Formula  Space group  System  measured  Theory  Remark  Result
tetragonal ordered BaHf0.5Zr0.5O3  P4/mmm  -  -  SCAN  doubtful: it includes the strain energy of another functional's geometry  formation energy -3.73 eV/atom
cubic Rb2TlScCl6  Fm-3m  -  -  PBE  -  formation energy -1.88 eV/atom
1T-hafnium diselenide  -  under biaxial strain of -0.5% in the (0001) plane  -  PBE+D3(BJ)  doubtful: the gap is so narrow that the bands may be inverted  hole mass (harmonic mean over directions) 0.265 m_e
Li3AuI4  I4/mmm  -  -  r2SCAN  doubtful: it includes the strain energy of another functional's geometry  formation energy -1.09 eV/atom
spinel magnesium thioaluminate  -  under biaxial strain of +1% in the (001) plane  -  PBEsol  -  density 2.598 g/cm³; mean distance to the nearest neighbour 2.416 Å; shortest distance from Al to its first shell of neighbours 2.415 Å; longest distance from Al to its first shell of neighbours 2.437 Å; strain normal to the (001) plane -1.352 %
rhombohedral ordered BiSbS1.5Se1.5  R3m  at a pressure of 4 GPa  -  HSE03  -  calculated smallest direct gap 0.331 eV
BaSrHf2O6  P4/mmm  +2% biaxial strain in the (001) plane  -  PET-OMAD-S (machine-learned potential)  -  volume 14.5 Å³/atom
rhombohedral ordered Cd3Sb1.5As0.5  R-3m  -  -  PBEsol  -  density of states within about 0.2 eV of the Fermi level 0.322 states/eV per atom
trigonal VAsCl  P3m1  -  -  PBE+D2  doubtful: it includes the strain energy of another functional's geometry  formation energy -0.57 eV/atom
hexagonal SiC (silicon carbide)  P6_3/mmc  -  -  PBEsol  doubtful: it includes the strain energy of another functional's geometry  energy relative to the R3m structure 709.9 meV/atom
orthorhombic germanium monosulfide  -  -  hole mass = 1.59 m_e (orthorhombic layered, along b, 77 K, ARPES)  LDA  doubtful: the k-points may have missed a band edge, or a crossing of bands  hole mass (harmonic mean over directions) 0.404 m_e
orthorhombic SiO2 (silicon dioxide)  Ima2  under biaxial strain of +0.8% in the (001) plane  unstrained SiO2 (P42/mnm): optical gap = 8.75 eV (single crystal, 290 K, optical absorption threshold)  HSE06@PBE  -  calculated smallest direct gap 7.610 eV